Calculated properties

According to optPBE-vdW, tetragonal NbVAu₂ (space group P4/mmm, No. 123) (+0.75% biaxial strain in the (110) plane) (remark: without LO-TO splitting) has a highest phonon wavenumber at q = 0 (without LO–TO splitting) of 191 cm^-1.
At the r²SCAN level, rhombohedral Ag₃AuSe₂ (space group R32, No. 155) (-1% uniaxial strain along [11-20]) (remark: without LO-TO splitting) shows a highest phonon wavenumber at q = 0 (without LO–TO splitting) of 202 cm^-1.
At the GGA-PBEsol level, rhombohedral Hg₇S₅Te₂ (space group R3m, No. 160) shows a K0 of 52 GPa.
According to GGA-PBEsol, trigonal InAlWO₆ (space group P3̄1c, No. 163) (+1% biaxial strain in the (0001) plane) (remark: without LO-TO splitting) has a highest phonon wavenumber at q = 0 (without LO–TO splitting) of 798 cm^-1.
According to HSE, rhombohedral In₃Al₂As₄Sb (space group R3m, No. 160) (on the lattice of Ga3Al2As4Sb) has a calculated VBM–CBM gap of 0.4 eV.
At the GGA-PBEsol level, orthorhombic Mg₂TeO₅ (space group Cmcm, No. 63) (remark: without LO-TO splitting) shows a highest phonon wavenumber at q = 0 (without LO–TO splitting) of 818 cm^-1.
According to r²SCAN, InGa3N4 (space group R3m) (+2.25% shear strain between [1-100] and [11-20]) has a total energy per atom referenced to zero strain of 2.028 meV/atom and a shear stress τ of 2.332 GPa.
At the GGA-PBEsol level, WZ GaAs (-3% biaxial strain in the (11-20) plane) shows a total energy per atom referenced to zero strain of 19.67 meV/atom and a half-trace of the in-plane stress tensor (compression negative) of -4.544 GPa.
At the r²SCAN level, Hg4MnSe2Te3 (space group Imm2) (remark: not the ground state) shows an average volume per atom of 32 Å3/atom.
At the PET-MAD-S 1.6 (machine-learned potential) level, tetragonal Al₂At₃ (space group I4₁/amd, No. 141) (on the lattice of Tl2At3) shows a min. optical phonon freq. at Γ (imag. as negative) of -118.7 cm^-1.
At the r2SCAN+D3(BJ) level, orthorhombic TaW₅ (space group Cmmm, No. 65) (at 6 GPa) shows an average volume per atom of 16 Å3/atom.
According to HSE, trigonal CsLiZnF₆ (space group P312, No. 149) (on the lattice of CsLiHgF6) (remark: without LO-TO splitting) has a highest phonon wavenumber at q = 0 (without LO–TO splitting) of 445 cm^-1.
At the r2SCAN+rVV10 level, PbIn2S2Te2 (space group R3m) (remark: without LO-TO splitting) shows a highest phonon wavenumber at q = 0 (without LO–TO splitting) of 231 cm^-1.
At the GGA-PBEsol level, AgNi5 (space group Cmmm) shows a lattice parameter along the a axis of 3.583 Å, a b-axis length of 10.69 Å, a lattice parameter c of 3.578 Å, a density ρ of 9.727 g/cc, a mean nearest-neighbour distance of 2.457 Å and an average distance from Ag to its 12 nearest neighbors of 2.564 Å.
At the PET-OMAD-S (machine-learned potential) level, orthorhombic Cu₂CdSiSe₂Te₂ (space group Fmm2, No. 42) (remark: without LO-TO splitting) shows a highest phonon wavenumber at q = 0 (without LO–TO splitting) of 372 cm^-1.
At the DD-r2SCANH level, rhombohedral CaHgO₂ (space group R3̄m, No. 166) shows a calculated VBM–CBM gap of 4.8 eV.
According to r²SCAN, rhombohedral Cd₄HgSSe₄ (space group R3m, No. 160) (remark: without LO-TO splitting) has a highest phonon wavenumber at q = 0 (without LO–TO splitting) of 272 cm^-1.
At the GGA-PBEsol level, Mg2Zn4S5Se (space group P3m1) shows a second-order elastic constant C13 of 42.78 GPa, a second-order elastic constant C33 of 122.3 GPa, a second-order elastic constant C44 of 20.79 GPa, a Hill-averaged Poisson ratio of 0.331, a longitudinal wave velocity of the polycrystalline aggregate of 5.302 km s⁻¹ and a S-wave velocity of the polycrystalline material of 2.667 km s⁻¹.
According to GGA-PBEsol, rocksalt ZnO (space group Fm3̄m, No. 225) (-0.5% uniaxial strain along [001]) (remark: without LO-TO splitting) has a highest phonon wavenumber at q = 0 (without LO–TO splitting) of 254 cm^-1. Experimentally, unstrained ZnO (P63mc) has a highest zone-centre phonon of 551.7 cm⁻¹ (single crystal, 10 K, inelastic neutron scattering).
At the GGA-PBEsol level, In4P3Sb (space group Pmm2) (on the lattice of In4As3Sb) (remark: without LO-TO splitting) shows a highest phonon wavenumber at q = 0 (without LO–TO splitting) of 286 cm^-1.
At the PET-OMat-S+D3(BJ) (machine-learned potential) level, monoclinic YScIn₂N₄ (space group P2/m, No. 10) (+2.4% biaxial strain in the (001) plane) shows an average volume per atom of 13 Å3/atom.
At the r2SCAN-L level, rocksalt TiN (-1.2% biaxial strain in the (111) plane) shows an average volume per atom of 9 Å3/atom. When unstrained TiN (Fm-3m) is measured, the volume is 9.49 Å³/atom (diffraction).
At the GGA-PBEsol level, Al2AsSb (space group P3m1) (+0.5% biaxial strain in the (0001) plane) shows an average volume per atom of 26 Å3/atom.
According to HISS, Cd2SnSiAs4 (space group I-4) has an average volume per atom of 26 Å3/atom.